First-principles data

| Compound | Space group | Theory | Remark | Result | experiment |
|---|---|---|---|---|---|
| shandite Co3S2Sn2 | - | hybrid DFT (HSE06) | - | spin magnetic moment μS on the cobalt atom 1.29 Bohr magnetons | ordered moment 0.3 μB (rhombohedral shandite, for Co, earlier transport measurements as cited) |
| stannite-type CoCu2S4Sn | - | r2SCAN0 | - | spin magnetic moment μS on the cobalt atom 2.58 Bohr magnetons | - |
| Co2O5Sr2 | Ima2 | revPBE+D3 | - | spin magnetic moment μS on the cobalt atom 2.46 Bohr magnetons; spin magnetic moment μS on the oxygen atom 0.34 Bohr magnetons | ordered moment 3.12 μB (for Co, give or take 0.13, the larger of two, on the octahedral site, at 10 K, by neutron diffraction, on a powder) |
| linnaeite (Co3S4) | - | PBE0 | - | spin magnetic moment μS on the cobalt atom 2.45 Bohr magnetons | - |
| Heusler Co2TiSn | Fm-3m | r2SCAN+D4 | - | spin magnetic moment μS on the cobalt atom 1.24 Bohr magnetons; spin magnetic moment μS on the titanium atom 0.22 Bohr magnetons | ordered moment 1.03 μB (for Co, Moment per Co) |
| alpha-Co | P6_3/mmc | DFT (PBE) | - | spin magnetic moment μS on the cobalt atom 1.69 Bohr magnetons | ordered moment 1.72 μB (for Co, 0 K, neutron diffraction) |
| spinel Co3O4 | - | PBE+D3 | D3 may have made this false | spin magnetic moment μS on the cobalt atom 2.10 Bohr magnetons | ordered moment 3.4 μB (spinel, for Co, neutron diffraction) |
| CdCl2-type Cl2Co | - | AM05 | it relaxed far from the starting structure | spin magnetic moment μS on the cobalt atom 2.46 Bohr magnetons | ordered moment 3.15 μB (for Co, 4.2 K) |
| Co2FeSi | Fm-3m | revPBE | - | spin magnetic moment μS on the cobalt atom 1.40 Bohr magnetons; spin magnetic moment μS on the iron atom 2.85 Bohr magnetons | ordered moment 1.2 μB (L2_1 full Heusler, for Co, 300 K, XMCD at L2), ordered moment 2.6 μB (L2_1 full Heusler, for Fe, 300 K, XMCD at L2) |
| RbCoF3 | Pm-3m | DFT (LDA) | - | spin magnetic moment μS on the cobalt atom 2.39 Bohr magnetons | RbCoF3 (phase not stated): ordered moment 3 μB (for Co, 4.2 K) |
| CoGa3 | P42/mnm | optB88-vdW | - | spin magnetic moment μS on the cobalt atom 0.00 Bohr magnetons | - |
| CoF2 | P4_2/mnm | DFT (PBEsol) | - | spin magnetic moment μS on the cobalt atom 2.50 Bohr magnetons | ordered moment 2.57 μB (for Co, at a low temperature) |
| Ba2CoO6W | Fm-3m | r2SCAN+rVV10 | - | spin magnetic moment μS on the cobalt atom 2.60 Bohr magnetons | ordered moment 2 μB (for Co, at 2 K, by neutron diffraction, on a powder) |
| orthorhombic CoP | - | revPBE | - | spin magnetic moment μS on the cobalt atom 0.00 Bohr magnetons | - |
| orthorhombic Co2Si | - | RPBE | - | spin magnetic moment μS on the cobalt atom 0.61 Bohr magnetons | - |
| spinel CoCr2O4 | Fd-3m | DFT (r2SCAN) | - | spin magnetic moment μS on the cobalt atom 2.39 Bohr magnetons; spin magnetic moment μS on the chromium atom 2.42 Bohr magnetons | - |
| perovskite CoF3K | - | revPBE+D3 | - | spin magnetic moment μS on the cobalt atom 2.51 Bohr magnetons | ordered moment 3.3 μB (perovskite, for Co) |